Computed values

Mo3O8Zn2 (P63mc) | r²SCAN+D4 | lattice parameter a 5.751 angstrom | unit-cell edge length c 9.887 angstrom; vs experiment: a = 5.759, c = 9.903 Å (diffraction)
Ce3Ga3Ge2O10S3 (P-62c) | r²SCAN | lattice parameter a 10.140 angstrom | unit-cell edge length c 7.394 angstrom
alpha-uranium disilicide | vdW-DF3-opt2 | lattice parameter a 3.887 angstrom | unit-cell edge length c 14.169 angstrom; vs experiment: a = 3.922, c = 14.154 Å (diffraction)
CsCl-type AgSc | GGA-PBEsol | lattice parameter a 3.382 angstrom; vs experiment: a = 3.412 Å (experimental lattice constant quoted from earlier work)
CdI2-type manganese diiodide | PBE+U | lattice parameter a 4.224 angstrom | unit-cell edge length c 7.816 angstrom; vs experiment: a = 4.168, c = 6.834 Å (hexagonal)
CdI2-type zirconium(IV) selenide | r²SCAN+D3 | lattice parameter a 3.785 angstrom | unit-cell edge length c 6.171 angstrom; vs experiment: a = 3.773 Å (CdI2 type)
L12 CrPt3 (Pm-3m) | r²SCAN0 | lattice parameter a 3.901 angstrom; vs experiment: a = 3.873 Å (diffraction)
sigma-phase AlTa2 | SCAN | lattice parameter a 9.837 angstrom | unit-cell edge length c 5.152 angstrom; vs experiment: a = 9.828, c = 5.232 Å (Nb2Al type)
NaSb (P21/c) | r²SCANh | lattice parameter a 6.793 angstrom | b 6.322 angstrom | unit-cell edge length c 12.465 angstrom | β 117.38 degrees; vs experiment: a = 6.8, b = 6.34, c = 12.48 Å (experimental cell quoted from Crystal Structures 1, on the paper's own axes)
rock-salt yttrium monoantimonide (Fm-3m) | MS2 | lattice parameter a 6.174 angstrom; vs experiment: a = 6.163 Å (rock salt, powder XRD refinement)
As2In2Sr (P63/mmc) | r²SCAN+D3 | lattice parameter a 4.227 angstrom | unit-cell edge length c 18.110 angstrom; vs experiment: a = 4.222, c = 18.11 Å (hexagonal EuIn2P2 type, single crystal, 200 K, single-crystal X-ray diffraction)
B2 PdSc | r²SCAN+rVV10 | lattice parameter a 3.282 angstrom; vs experiment: a = 3.282 Å (CsCl type)
B2 GaRh | r²SCAN0 | lattice parameter a 2.979 angstrom; vs experiment: a = 3.006 Å (B2)
MoPt2-type Pt2V | r²SCAN0 | lattice parameter a 2.739 angstrom | b 3.821 angstrom | unit-cell edge length c 8.429 angstrom; vs experiment: a = 2.724 Å (X-ray powder diffraction, on the paper's own axes)
B3NO10Pb3 (Pnma) | revTPSS | lattice parameter a 10.466 angstrom | b 8.096 angstrom | unit-cell edge length c 11.123 angstrom; vs experiment: a = 10.348, b = 7.891, c = 11.212 Å (293 K, diffraction, on the paper's own axes)
NaO4V2 (C2/c) | AM05 | lattice parameter a 12.066 angstrom | b 5.556 angstrom | unit-cell edge length c 4.843 angstrom | β 105.15 degrees